Li₂SO₄·H₂O in P2₁ by r2SCAN0 (remark: of the electrons alone, at long wavelengths) => refractive index 1.45, birefringence 0.0276 [observed: refractive index 1.4765 (at 589 nm, middle principal value), size of the birefringence 0.024 (single crystal, at 1064 nm)]
Ca₅(BO₃)₃F in Cm, on the r2SCAN structure by HSE06 => calculated band gap 6.0 eV
CsInTe2 in C2/c by vdW-DF-cx => volume 43 Å³/atom [observed: volume 42.56 Å³/atom (293 K, diffraction)]
NbCo₃ in P6₃mc by r2SCAN+D4 => volume 12 Å³/atom
scheelite-type KIO₄ by PBE => electronic permittivity 2.65
MgO in Fm3̄m by BEEF-vdW (remark: without LO-TO splitting) => highest zone-center phonon 363 cm-1 [observed: highest zone-centre phonon 396 cm⁻¹ (rocksalt, single crystal, 300 K, infrared spectroscopic ellipsometry)]
Cr₇C₃ in Pnma by PBEsol => volume 9 Å³/atom [observed: volume 9.63 Å³/atom (diffraction)]
cubic Mg₂Si by rVV10 => bulk modulus 53 GPa [observed: bulk modulus 55 GPa]
CsInCl₃ in I4/m by vdW-DF-cx => formation energy -1.6 eV/atom
1T-VSe₂ in P3̄m1 by MS2 => spin moment of V 1.24 μB
chalcopyrite AgGaSe₂ in I4̄2d by r2SCAN (remark: of the electrons alone, at long wavelengths) => refractive index 2.79, birefringence 0.0201 [observed: refractive index 2.57 (chalcopyrite), size of the birefringence 0.033 (single crystal, negative (ne < no))]
Ni₃TeO₆ in R3, on the r2SCAN+U structure by PBEsol with its own U and V => calculated band gap 2.1 eV [observed: band gap 2.6 eV (single crystal, optical transmittance)]
WOF₄ in P1̄ by HSEsol (remark: it relaxed far from the starting structure) => calculated least direct gap 6.56 eV
TeCl₄ in C2/c by BLYP (remark: it relaxed far from the starting structure) => formation energy -0.6 eV/atom [observed: formation enthalpy -77.2 kcal/mol (298 K)]
CdSiP2 in I-42d by r2SCAN, at 300 K with vibrations => volume 21 Å³/atom
hexagonal ReB₂ in P6₃/mmc by HSE06+D3 => volume 9 Å³/atom [observed: volume 9.08 Å³/atom (diffraction)]